Within r²SCAN, Au₂AgSn in P6̄m2 is found to have an a of 4.259 Å, a lattice constant c of 5.547 Å, a ρ_calc of 11.82 g/cm^3, an average distance from each atom to its closest neighbor of 2.780 Å, a minimum distance from Sn to its nearest neighbors of 2.832 Å and a first-shell Sn bond distance (max.) of 2.832 Å.
When unstrained Ni3Pt (Cu3Au type, Pm-3m) is measured, the saturation moment per atom is 0.415 μB (0 K, ordered state). Cu3Au-type Ni₃Pt (+2.25% (001) biaxial strain) was studied in PBE, where its net magnetic moment μ equals 0.62 μ_B/atom.
Experiment gives ZrO2 (tetragonal, P42/nmc) a smallest direct gap of 5.87 eV (film, nanostructure, 5 nm layers in Al2O3 nanolaminate, Al2O3 absorption subtracted, optical transmission and reflection). t-ZrO₂ was studied in GW (G0W0@LDA), where its theoretical minimum direct band gap equals 5.808 eV.
Within SevenNet-0 (machine-learned potential), Nb2CGe in R-3m is found to have a second-order elastic constant C44 of 62.69 GPa, a Poisson's ratio (Hill) of 0.368, a polycrystalline P-wave velocity of 5.800 km/s, a shear sound speed (polycrystalline) of 2.648 km/s and a θ_D^el of 362.9 K.
YbPd₂Pb₂ in I4/mmm was studied in PW91 (remark: doubtful: the average over energy may be far from the value at the Fermi level itself, and can even change the other way), where its near-Fermi-level density of states (DOS, window half-width ≈ 0.2 eV) equals 1.109 states/eV per atom.
Within HSE06@PBE, a sheet of Sn2PtS4Se2 is found to have a valence band maximum below the vacuum level of 6.78 eV.
Within r²SCAN, Fe8Co7Ni in P4/mmm is found to have a net magnetic moment μ of 2.35 μ_B/atom.
Within LDA, AgIn in P3m1 (+0.8% (0001) biaxial strain) (remark: doubtful: the k-mesh, or the interpolation on it, may be too coarse) is found to have a near-Fermi-level density of states (DOS, window half-width ≈ 0.2 eV) of 0.345 states/eV per atom.
Within r²SCAN, Ni3ZnMn4O12 in R-3 is found to have a max. atomic spin moment m_s of 2.900 Bohr magnetons.
Within r²SCAN, cubic PbZrO₃ (remark: without LO-TO splitting) is found to have a highest phonon wavenumber at q = 0 (without LO–TO splitting) of 546 1/cm.
WMoAl10 in P312 (+0.5% uniaxial strain along [1-100]) was studied in EAM (force field), where its average volume per atom equals 17.0 Å^3/atom.
Ag₂CuAl₉ in P4/mmm (+2.4% (001) biaxial strain) was studied in PET-OMat-S (machine-learned potential), where its average volume per atom equals 16.6 Å^3/atom.
When BP (F-43m) is measured, the volume is 11.68 Å³/atom (diffraction). Within PET-OMat-S (machine-learned potential), cubic BP is found to have an average volume per atom of 11.7 Å^3/atom.
Experimentally, K4PbO4 (P-1) has a = 6.586, b = 6.584, c = 9.866 Å (diffraction, on the paper's own axes). Within r²SCAN, K4PbO4 in P-1 (at 1 GPa) is found to have an a of 6.541 Å, a lattice parameter b of 6.543 Å, a lattice constant c of 9.783 Å, a ρ_calc of 3.881 g/cm^3, an average distance from each atom to its closest neighbor of 2.330 Å and a minimum distance from O to its nearest neighbors of 2.073 Å.
Within PBEsol, Zr₃Mo₃GaSn in R3 (under 9 GPa) is found to have an average volume per atom of 17.0 Å^3/atom.
A nanosheet of ordered Zr₀.₅Ti₁.₅Te₂P (under an in-plane biaxial strain of +3%) was studied in PW91, where its near-Fermi-level density of states (DOS, window half-width ≈ 0.2 eV) equals 0.380 states/eV per atom.
ordered Cd₀.₅Mg₀.₅S in P3m1 was studied in r²SCAN+rVV10, where its average volume per atom equals 23.8 Å^3/atom.
Within PBEsol, Sn₂CGe in P4̄m2 is found to have a ΔE_f of 0.59 eV atom⁻¹.
PtPdSi₂ in Pmn2₁ (+2.4% [100] uniaxial strain) was studied in PBEsol, where its first-shell Pd bond distance (max.) equals 2.899 Å and its mean transverse normal strain equals -0.909 %.
ordered InP₀.₈As₀.₂ in I4̄ (under 6 GPa) was studied in PET-OMAD-S+D3(BJ) (machine-learned potential), where its average volume per atom equals 23.4 Å^3/atom.
Within PBEsol, cubic CsPbBr₃ in Pm3̄m is found to have a theoretical energy gap of 1.44 eV.
Within vdW-DF2, GaSb ((001)-plane biaxial strain: +4.5%, cell clamped out of plane) is found to have an E(ε) − E(0) of 26.55 meV per atom and a half-trace of the in-plane stress tensor (compression negative) of 2.572 GPa.
Within PBE, K₂AuAs in Cmcm is found to have a CBM effective mass of 0.28 m_e.
Experimentally, unstrained SiO2 (P42/mnm) has an optical gap of 8.75 eV (single crystal, 290 K, optical absorption threshold). SiO2 in P3121 (+1.2% biaxial strain in the (0001) plane) was studied in HSE06+D4, where its theoretical minimum direct band gap equals 8.070 eV.